{"compound": "Pt3Ni5Ge2Si2", "space_group": "P3m1", "system": "Zn substituting for Pt (next to 3 Ge, 3 Ni, 3 Pt and 1 Si), 16.7% Zn", "method": "GGA-PBE", "DOS near E_F (about ±0.4 eV) [states/eV per atom]": 0.421}
{"compound": "collapsed tetragonal Ca122", "method": "PET-OMat-S (machine-learned potential)", "ΔH_f [eV atom⁻¹]": -0.52}
{"compound": "MgPb (110)", "space_group": "No. 123", "system": "slab thickness = 15.7 Å", "method": "PW91", "remark": "doubtful: it includes the strain energy of another functional's geometry", "E_surf [J/m2]": 0.45}
{"compound": "TiNbCN", "space_group": "No. 123", "method": "WC", "remark": "doubtful: it includes the strain energy of another functional's geometry", "ΔH_f [eV atom⁻¹]": -1.35}
{"compound": "Ti2Cu (001)", "space_group": "No. 139", "system": "slab thickness = 10.6 Å", "method": "GGA-PBEsol", "E_surf [J/m2]": 2.80}
{"compound": "W2SeTe3", "space_group": "No. 156", "system": "neutral Te-on-Se antisite defect, supercell size: 24 atoms, reference: pure elements", "method": "LAK", "remark": "doubtful: it includes the strain energy of another functional's geometry", "formation energy E_f [eV]": 0.87}
{"compound": "BiTaNbGe2Sb", "space_group": "No. 44", "method": "GGA-PBEsol", "ΔH_f [eV atom⁻¹]": -0.23}
{"compound": "GaAl2Sb3 (11-20)", "space_group": "No. 156", "system": "slab thickness = 8.7 Å", "method": "SCAN", "electron affinity [eV]": 4.07}
{"compound": "InAl2P2As (100)", "space_group": "No. 44", "system": "slab thickness = 8.0 Å", "method": "PBE+D3(BJ)", "computed bandgap [eV]": 1.30}
{"compound": "MoSSe", "space_group": "No. 156", "method": "r²SCAN+D3(BJ)", "lattice parameter a [Å]": 3.234, "c [Å]": 25.36, "crystallographic density D_x [g/cm^3]": 5.987, "mean distance to the closest neighbouring atom [Å]": 2.445, "average interlayer spacing [Å]": 6.339, "expt.": "MoSSe (P3m1): a = 3.25 Å (film, 1 layer, 13 K, STM height profile)"}
{"compound": "HfZrTi2O8", "space_group": "Imm2", "system": "Bi substituting for Ti (site 2 of 2), 1 in 6", "method": "GGA-PBEsol", "remark": "doubtful", "total magnetic moment per cell [Bohr magnetons]": 0.332, "maximum local spin moment [Bohr magnetons]": 0.064}
{"compound": "orthorhombic-II zirconium oxide", "method": "SevenNet-l3i5 (machine-learned potential)", "volume [Å³ per atom]": 10.5, "expt.": "ZrO2 (P21/c): volume = 11.74 Å³/atom (diffraction)"}
{"compound": "Ge4SSe3", "space_group": "No. 6", "system": "neutral Ge-site vacancy (site 4 of 4), supercell size: 32 atoms, reference: pure elements", "method": "r²SCAN+rVV10", "remark": "doubtful: it includes the strain energy of another functional's geometry", "formation energy E_f [eV]": 1.72}
{"compound": "InAl2GaAs3Sb (010)", "space_group": "No. 8", "system": "slab thickness = 4.2 Å", "method": "r²SCAN", "mean distance to the closest neighbouring atom [Å]": 2.451, "height difference between the highest and lowest nuclei in the film [Å]": 2.807, "minimum distance between any two atoms [Å]": 2.388}
{"compound": "wurtzite indium(III) phosphide (10-10)", "space_group": "No. 186", "system": "slab thickness = 10.9 Å", "method": "HSE03", "computed direct gap E_g,dir [eV]": 1.505, "expt.": "InP (P63mc): band gap = 1.42 eV (nanostructure, 300 K, photoluminescence)"}
{"compound": "MoPBr", "space_group": "R3m", "system": "sheet, 4 layers", "method": "GGA-PBE", "DOS near E_F (about ±0.2 eV) [states/eV per atom]": 0.354}
{"compound": "germanium(IV) sulfide (GeS2)", "space_group": "No. 137", "method": "LDA", "volume [Å³ per atom]": 20.5, "expt.": "GeS2 (I-42d): volume = 22.88 Å³/atom (diffraction)"}
{"compound": "Lu2Pt2BiSb", "space_group": "R3m", "system": "(11-20) surface, 4.6 Å film", "method": "GGA-PBE", "remark": "doubtful: it includes the strain energy of another functional's geometry", "E_surf [J/m2]": 1.10}
{"compound": "Na2Zn2AsSb", "space_group": "No. 99", "system": "Zn-site Li, 25% Li substitution", "method": "rVV10", "DOS near E_F (about ±0.4 eV) [states/eV per atom]": 0.157}
{"compound": "PdNiGe2 (100)", "space_group": "No. 31", "system": "slab thickness = 3.5 Å", "method": "GGA-PBE", "remark": "doubtful: it includes the strain energy of another functional's geometry", "E_surf [J/m2]": 0.92}
{"compound": "V2CB", "system": "(110) film, film thickness ~8 Å, {100}-oriented with respect to the parent cubic axes, Nb in place of the outermost V", "method": "GGA-PBE", "DOS near E_F (about ±0.2 eV) [states/eV per atom]": 0.376}
{"compound": "CdZn2Se3 (10-10)", "space_group": "No. 186", "system": "slab thickness = 3.5 Å", "method": "HSE06@PBE", "valence band maximum below the vacuum level [eV]": 6.16}
{"compound": "RuCuAl4", "space_group": "No. 166", "method": "revPBE", "DOS near E_F (about ±0.2 eV) [states/eV per atom]": 0.381}
{"compound": "Al4P3Sb", "space_group": "P1", "system": "Ge substituting for P (site 2 of 3), 1 in 12", "method": "r²SCAN", "substitution energy [eV]": 2.14}